Simulation summary

Calculations on epsilon-iron monosilicide (space group P2_13, No. 198) (under 8 GPa) with MACE-MPA-0 (machine-learned potential) (remark: without LO-TO splitting) yield a highest zone-center phonon of 425 cm-1. In experiments on FeSi (cubic B20, P213) at ambient pressure, the highest zone-centre phonon is 436 cm⁻¹ (Raman scattering).

Calculations on hexagonal MoVN2 (space group P-6m2, No. 187) (keeping the TiMoN2 lattice) with PBEsol (remark: without LO-TO splitting) yield a highest zone-center phonon of 576 cm-1.

Calculations on cubic CrMnGe2 (space group Fm-3m, No. 225) with MACE-MPA-0 (machine-learned potential) (remark: without LO-TO splitting) yield a highest zone-center phonon of 139 cm-1.

Calculations on monoclinic CaAg4SrO4 (space group C2, No. 5) with MACE-MPA-0 (machine-learned potential) (remark: without LO-TO splitting) yield a highest zone-center phonon of 498 cm-1.

Calculations on monoclinic TiPt4Si3 (space group Pm, No. 6) with MACE-MPA-0 (machine-learned potential) (remark: without LO-TO splitting) yield a highest zone-center phonon of 366 cm-1.

Calculations on CdZnS2 (space group P3m1) with Stillinger-Weber (force field) (remark: without LO-TO splitting) yield a highest zone-center phonon of 448 cm-1.

Calculations on hexagonal CuIr (space group P-6m2, No. 187) ((0001)-plane biaxial strain: +0.75%) with PET-OMat-S (machine-learned potential) (remark: without LO-TO splitting) yield a highest zone-center phonon of 232 cm-1.

With PBEsol, we obtain for CuAu-I ordered InGaAs2 ((001)-plane biaxial strain: -0.5%) (remark: without LO-TO splitting) a highest zone-center phonon of 240 cm-1.

Calculations on NiFe2 (space group I4/mmm) with MEAM (force field) (remark: without LO-TO splitting) yield a highest zone-center phonon of 242 cm-1.

With PBEsol, we obtain for Zn2InAlO5 (space group P63/mmc) (+2% biaxial strain in the (0001) plane, other dimensions held) (remark: without LO-TO splitting) a highest zone-center phonon of 706 cm-1.

Calculations on SrPbSe2 (space group R-3m) (on the lattice of CaPbSe2) with MACE-MPA-0 (machine-learned potential) (remark: without LO-TO splitting) yield a highest zone-center phonon of 156 cm-1.

With PBEsol, we obtain for zinc-blende cadmium sulfide (remark: without LO-TO splitting) a highest zone-center phonon of 232 cm-1. In experiments on CdS (F-43m), the highest zone-centre phonon is 246 cm⁻¹ (film, 4.1 nm, 100 K, in situ resonant Raman).

With PET-OMAD-S (machine-learned potential), we obtain for an ultrathin sheet of Ga2SeS (remark: without LO-TO splitting) a highest zone-center phonon of 332 cm-1.

Calculations on cubic Au3IrN (space group Pm-3m, No. 221) with SevenNet-0 (machine-learned potential) (remark: without LO-TO splitting) yield a highest zone-center phonon of 235 cm-1.

Calculations on rhombohedral Zn4MgS5 (space group R3m, No. 160) with SevenNet-l3i5 (machine-learned potential) (remark: without LO-TO splitting) yield a highest zone-center phonon of 383 cm-1.

Calculations on calcite-type scandium borate with PBEsol (remark: without LO-TO splitting) yield a highest zone-center phonon of 1216 cm-1.